Simulation summary

When WC (P-6m2) is measured, the volume is 10.38 Å³/atom (diffraction). WC in Cmcm was studied in DFT-HSE06, where its volume equals 11.2 Å³/atom.
Within PET-OMat-S (machine-learned potential), LiCu3 in No. 166 is found to have a volume of 11.9 Å³/atom.
MgAg2SnTe4 in No. 82 was studied in rev-vdW-DF2, where its volume equals 33.6 Å³/atom.
RePd8 in No. 139 was studied in GFN1-xTB (tight binding), where its volume equals 15.9 Å³/atom.
As measured, In (I4/mmm) has a volume of 26.02 Å³/atom (diffraction). body-centered tetragonal In was studied in CHGNet 0.3.0 (machine-learned potential), where its volume equals 27.8 Å³/atom.
As measured, AgAlO2 (P63/mmc) has a volume of 11.09 Å³/atom (diffraction). AgAlO2 in No. 156 was studied in DFT-r2SCAN, where its volume equals 10.7 Å³/atom.
Experimentally, unstrained PtAl2 (Fm-3m) has a volume of 17.20 Å³/atom (diffraction). fluorite-type PtAl2 in Fm-3m (-2.4% uniaxial strain along [111]) was studied in MS1, where its volume equals 17.0 Å³/atom.
Within SG4, SrIn2S2Se2 in No. 66 is found to have a volume of 26.8 Å³/atom.
Within DFT-PBEsol, ZrCu2Sn in No. 194 is found to have a volume of 16.5 Å³/atom.
Within PET-OMat-S (machine-learned potential), K3MgZnBiO6 in No. 5 is found to have a volume of 14.3 Å³/atom.
When unstrained SiO2 (C2/c) is measured, the volume is 12.67 Å³/atom (298 K, diffraction). Within DFT-PBEsol, moganite (SiO2) in C2/c (-1.5% biaxial strain in the (100) plane) is found to have a volume of 12.6 Å³/atom.
Within DFT (LDA), SrCaAuBi in No. 216 is found to have a volume of 27.0 Å³/atom.
K3WS4 in I-43m was studied in r2SCAN+SOC, where its volume equals 28.5 Å³/atom.
Pb5SSe3Te in No. 160 was studied in DFT (LDA), where its volume equals 28.5 Å³/atom.
Within r2SCAN+rVV10, ScTiCo4 in No. 216 is found to have a volume of 12.3 Å³/atom.
W3MoS4Te4 in No. 156 (biaxially strained by -1% in the (0001) plane) was studied in rVV10, where its volume equals 22.0 Å³/atom.
Within PET-MAD-S 1.6 (machine-learned potential), Ra4AsP3H4 in No. 160 is found to have a volume of 26.6 Å³/atom.
W2Ti2CuAl3 in P4mm was studied in DFT-PBEsol, where its volume equals 14.9 Å³/atom.
CdZn2HgSeTe3 in Cm was studied in BEEF-vdW, where its volume equals 32.2 Å³/atom.
H4SnNCl3 in No. 146 (at 1.5 gigapascals) was studied in rVV10, where its volume equals 18.1 Å³/atom.
AuCuCoSn in No. 156 (at 15 gigapascals) was studied in PET-OMat-S (machine-learned potential), where its volume equals 15.6 Å³/atom.
Within PET-OMat-S+D3(BJ) (machine-learned potential), ordered Al0.5Ga0.5S in No. 8 is found to have a volume of 21.6 Å³/atom.
Cs2P2SO5 in Imm2 (+2% biaxial strain in the (001) plane) was studied in DFT-r2SCAN, where its volume equals 24.4 Å³/atom.
Within DFT-PBEsol, ThTeF2 in No. 59 (under uniaxial strain of -2.4% in the [001] direction) is found to have a volume of 18.8 Å³/atom.